Calculated properties

When SrRu2O6 [P-31m] is calculated with PBEsol+DMFT, the largest lasting moment of a d shell in the paramagnet is 0.784 μB, the largest instantaneous moment of a d shell is 1.857 μB and the mass enhancement of the quasiparticles is 1.921.
We ran DFT-PBEsol on Zr2NTe [P6_3/mmc] and found that its bulk modulus is 151 GPa.
We ran HISS on CuZn5 [R32] and found that its bulk modulus is 96 GPa.
When ZrMoN [P4/nmm] is calculated with MACE-MPA-0 (machine-learned potential), the elastic constant C44 is 88.69 GPa, the Poisson's ratio (Hill average) is 0.308, the longitudinal speed of sound in a polycrystal is 7.180 km/s, the transverse speed of sound in a polycrystal is 3.783 km/s and the elastic Debye temperature is 527.1 K.
When YRu2GeSi [I4mm] is calculated with rMS-RPBEl, the formation energy is -0.8 eV per atom.
When Nb2AlC [R-3m] is calculated with WC, the density of states within about 0.2 eV of the Fermi level is 0.539 states/eV per atom and the mean Fermi velocity is 4.142 10⁵ m/s.
We ran DFT-HSE06 on Pd2CuSn4 [R-3m] (remark: doubtful) and found that its density of states within about 0.2 eV of the Fermi level is 0.292 states/eV per atom.
We ran OFR2 on HfSiO4 (hafnium(IV) silicate) [I4_1/amd] ((100) plane strained biaxially by -1%) and found that its volume is 11 Å³ per atom. In the lab, unstrained HfSiO4 (I41/amd) shows a volume of 10.73 Å³/atom (diffraction).
We ran DFT-HSE06 on TiGa2Al3 [P-4m2] (remark: without LO-TO splitting) and found that its highest zone-center phonon frequency is 335 cm⁻¹.
When BeCdZn2S4 [R3m] ((0001) plane strained biaxially by +3%) is calculated with DFT-r2SCAN, the energy relative to the unstrained cell is 14.41 meV/atom and the mean in-plane stress, positive in tension is 3.769 GPa.
When TiAgZnIn [P4mm] is calculated with PBEsol+DMFT, the largest lasting moment of a d shell in the paramagnet is 0.439 μB, the largest instantaneous moment of a d shell is 1.743 μB and the mass enhancement of the quasiparticles is 1.374.
When Ag2ZnBr4 [I-4] is calculated with DFT-r2SCAN, the hole mass (harmonic mean over directions) is 1.284 m_e.